Calculations on a F_i center in orthorhombic perovskite CaKF3 (at the chemical potential limit most favorable to the defect) with r2SCAN with HSE06 band edges yield an E_form (EF at midgap) of -0.64 eV. Calculations on a Vac_Mn[0] center in magnesium cobalt manganese oxide (Mg14CoMnO16) in P4/mmm, #123 (Mn-rich conditions) with r2SCAN+U yield a formation enthalpy of 2.19 eV. Calculations on La2Te5O13 in P-1, #2 with r2SCAN+rVV10 yield an exfoliation energy of 38.9 meV Å⁻², an energy per atom required to isolate a layer from the bulk of 60 meV/atom and a monolayer E_vac − E_VBM of 5.95 eV. Calculations on the (210) surface of rock-salt CaSe in Fm-3m (ending in CaSe over CaSe, from the bulk band edges) with r2SCAN+rVV10 yield an E_vac − E_CBM of 2.56 eV. Experimentally, CaSe (Fm-3m) has an electron affinity of 2.32 eV (temperature dependence of conductivity and thermionic emission). Calculations on the (001) surface of Gd2Au5Al10Si2 in I4/mmm (ending in half a plane of Gd over Si) with DFT-r2SCAN yield a WF of 3.20 eV. Calculations on Cl on O's site in CaZn(CO3)2 in R-3 (in the growth that favours it most) with r2SCAN with HSE06 band edges yield an energy of formation for net charge +1 with the electron chemical potential at the VBM of -0.19 eV, an energy of formation for net charge 0 with the electron chemical potential at the VBM of 3.80 eV and an energy of formation for net charge -1 with the electron chemical potential at the VBM of 7.80 eV. With r2SCAN with HSE06 band edges, we obtain for an As_Si center in gamma-Y2Si2O7 (at the chemical potential limit most favorable to the defect) an E_form (EF at midgap) of 1.16 eV. Calculations on a F_S center in SiS2 in P21/c, #14 (lattice site 4e (0.25, 0.14, 0.49), growth environment where the defect forms most readily) with r2SCAN+rVV10 with HSE06 band edges yield an energy of formation for net charge +1 with the electron chemical potential at the VBM of -0.31 eV, an energy of formation for net charge 0 with the electron chemical potential at the VBM of 1.81 eV and an energy of formation for net charge -1 with the electron chemical potential at the VBM of 4.36 eV.